Simulation summary

HgZn2SeTe2 (Imm2), +0.5% uniaxial strain along [010] / HISS / calculated E_g^dir: 1.431 eV / strain-induced change in total energy: 0.143 meV per atom / uniaxial normal stress (compression negative): 0.323 GPa
BaZnPH (P3m1, trigonal) / DSH / calculated E_g^dir: 2.568 eV
HgCd3ZnTe5 (R3m, rhombohedral) / SOGGA / calculated E_g^dir: 0.265 eV
PbBrI (R-3m, rhombohedral), pressure: 2 GPa / HISS / calculated E_g^dir: 2.881 eV
AlB3P4 (Cm), +1.6% biaxial strain in the (010) plane, other dimensions held / WC / calculated E_g^dir: 0.700 eV
Mg3ZnO4 (Pmm2, orthorhombic), pressure: 16 GPa / HSE06 hybrid DFT / calculated E_g^dir: 5.100 eV
In2GaP3 (P3m1, trigonal), ε_biax = -1.5% in the (0001) plane / DD-RSH-CAM / calculated E_g^dir: 1.366 eV
KNa2Au3SbP (R3m, rhombohedral), ε_biax = -0.8% in the (0001) plane / rev-vdW-DF2 (remark: doubtful: the gap is so narrow that the bands may be crossed or inverted) / calculated E_g^dir: 0.287 eV
CsRbInGaO4 (I-4, tetragonal) / optB88-vdW / calculated E_g^dir: 2.223 eV
Y2ScInN4 (Cmmm, orthorhombic), uniaxial strain ε = -2% along [010] / HSE06 hybrid DFT / calculated E_g^dir: 1.845 eV / strain-induced change in total energy: 4.497 meV per atom / uniaxial normal stress (compression negative): -5.419 GPa
InAlBP3 (Pmn21) / B1WC / calculated E_g^dir: 1.306 eV
cubic trihafnium tetranitride, uniaxial strain ε = +1.5% along [110] / r2SCAN meta-GGA / calculated E_g^dir: 1.331 eV [lab value: unstrained Hf3N4 (cubic (c-Hf3N4), I-43d): band gap 1.8 eV]
HgZn7S6Te2 (P3m1, trigonal), ε_biax = +1% in the (0001) plane / WC / calculated E_g^dir: 0.293 eV
Be3N2 (P63/mmc) / LC-ωPBE / calculated E_g^dir: 11.48 eV [lab value: Be3N2 (Ia-3): band gap 3.8 eV (film, ellipsometry)]
ZnAl2SiP4 (I-42m, tetragonal) / GGA-PBEsol / calculated E_g^dir: 1.316 eV
Zn4S2SeTe (Amm2) / WC / calculated E_g^dir: 0.679 eV